According to PET-OMat-S (machine-learned potential), EuHCl [P4/nmm, tetragonal] (uniaxially strained by -1% along [110]) has a cell volume per atom of 18.7 Å3/atom.
At the DFT-PBEsol level, wolframite-type MgWO4 [P2/c, monoclinic] (uniaxially strained by +1.5% along [100], zero transverse strain) shows a lowest optical phonon frequency at Γ (imaginary shown as negative) of 97.79 cm^-1, a mean clamped-ion dielectric constant of 4.400 and a long-wavelength refractive index n∞ averaged over polarisation directions of 2.098. In the lab, unstrained MgWO4 (P2/c) shows a refractive index of 2.0478 (at 633 nm, middle principal value, prism coupler).
According to DFT-r2SCAN, Cu3Ag2Sn [Amm2, orthorhombic] (uniaxially strained by +3.6% along [100], zero transverse strain) has an average nearest-neighbour interatomic distance of 2.660 Å, a minimum distance from Cu to its nearest neighbors of 2.600 Å and a first-shell Cu bond distance (max.) of 3.038 Å.
According to DFT-r2SCAN, Au12Zn3Cu [Im-3m, cubic] ((001) biaxial strain, ε = -2.4%) has a cell volume per atom of 16.4 Å3/atom.
According to DFT-PBEsol, ScTlS2 [R-3m, rhombohedral] has an average electron effective mass of 0.87 m_e.
At the DFT-r2SCAN level, Li2CaAg2P2 [R-3m, rhombohedral] ((10-10) biaxial strain, ε = -0.8%) shows an average DOS within approximately ±0.2 eV of the Fermi level of 0.073 states/eV per atom, an energy relative to the unstrained structure of 0.912 meV per atom and a ⟨σ∥⟩ (tension positive) of -0.886 GPa.
At the SOGGA level, IrRh2Co2Pt3 [Fmmm, orthorhombic] shows a calculated band gap Eg of 0.00 eV.
According to PET-OMat-S (machine-learned potential), ordered Cd0.4Hg0.6S0.4Te0.6 [Imm2, orthorhombic] (remark: without LO-TO splitting) has a highest-frequency Γ mode without LO–TO splitting of 171 cm^-1.
According to DFT-r2SCAN, Ba6Re2N6O [R-3, rhombohedral] ((0001) biaxial strain, ε = +0.8%) has a calculated band gap Eg of 0.00 eV.
According to MS2, Sr4CaS5 [I4/mmm] has an E_form of -2.30 eV per atom.
At the HSE06+D3(BJ) level, CBr3F [Pnma, orthorhombic] (remark: doubtful: it includes the strain energy of another functional's geometry) shows an E_form of -0.48 eV per atom.
At the DFT-r2SCAN level, Pb3ZnSSe3 [Cm] (on the lattice of Pb3CdSSe3) shows a G_Hill of 15.47 GPa, a polycrystalline Young's modulus (Hill) of 36.97 GPa, a Poisson's ratio νH in the Hill approximation of 0.195, a longitudinal sound speed in the polycrystalline material of 2.362 km/s and a speed of sound (shear waves, polycrystal) of 1.454 km/s.
According to CAM-B3LYP, ordered K0.5Na0.5Sr0.5Ca0.5Cl3 [R3, rhombohedral] (using the KNaSrCaBr6 cell parameters) has a calculated band gap Eg of 9.03 eV.
According to DFT-PBEsol, NaKMg2BiSb [Aem2] has an average electron effective mass of 0.08 m_e.
At the DFT-PBEsol level, BaRhO6I [P312] (at 5 GPa) (remark: doubtful: two programs disagree under PBEsol) shows a cell volume per atom of 14.8 Å3/atom.
At the DFT-PBEsol level, Ag4Fe2Sn2Se7S [Pm] shows an average DOS within approximately ±0.4 eV of the Fermi level of 0.379 states/eV per atom and a maximum local spin moment of 3.057 μB.
At the DFT (LDA) level, TiSiO4 [P21, monoclinic] (remark: doubtful: it includes the strain energy of another functional's geometry) shows an E_form of -3.16 eV per atom.
According to DFT-PBEsol, greenockite (CdS) ((10-10) biaxial strain, ε = -1%) has a lattice parameter c of 6.654 Å, a calculated density of 4.876 g/cc, an average nearest-neighbour interatomic distance of 2.518 Å, a minimum distance from Cd to its nearest neighbors of 2.518 Å, a first-shell Cd bond distance (max.) of 2.522 Å and a strain along the (10-10) plane normal of 1.147 %. In experiments on unstrained CdS (P63mc), the density is 4.82 g/cm³ (300 K). In experiments on unstrained CdS (wurtzite, P63mc), a = 4.14, c = 6.72 Å (298 K).
According to HSE06+D3, SO2 [P21, monoclinic] (P = 1.5 GPa) has a length of lattice vector a of 3.880 Å, a b-axis length of 4.261 Å, a lattice parameter c of 6.205 Å, a calculated density of 2.123 g/cc, an average nearest-neighbour interatomic distance of 1.423 Å and a minimum distance from O to its nearest neighbors of 1.423 Å. When SO2 (phase not stated) at ambient pressure is measured, the density is 1.928 g/cm³ (82 K).
According to BEEF-vdW, Ag2In4BiSbTe4 [C222, orthorhombic] has an E_form of -0.19 eV per atom.
At the DFT-PBEsol level, ScV2Si4 [I4/mmm, tetragonal] (P = 8 GPa) shows a cell volume per atom of 13.0 Å3/atom.
At the r2SCAN+D3(BJ) level, Xe [P63/mmc, hexagonal] ((0001) biaxial strain, ε = -2.4%) shows a cell volume per atom of 58.9 Å3/atom.
According to DFT-r2SCAN, Cr2B3 [Cmcm] has a calculated band gap Eg of 0.00 eV.
According to SOGGA, Ba5Hg [C2/m, monoclinic] has a cell volume per atom of 49.1 Å3/atom.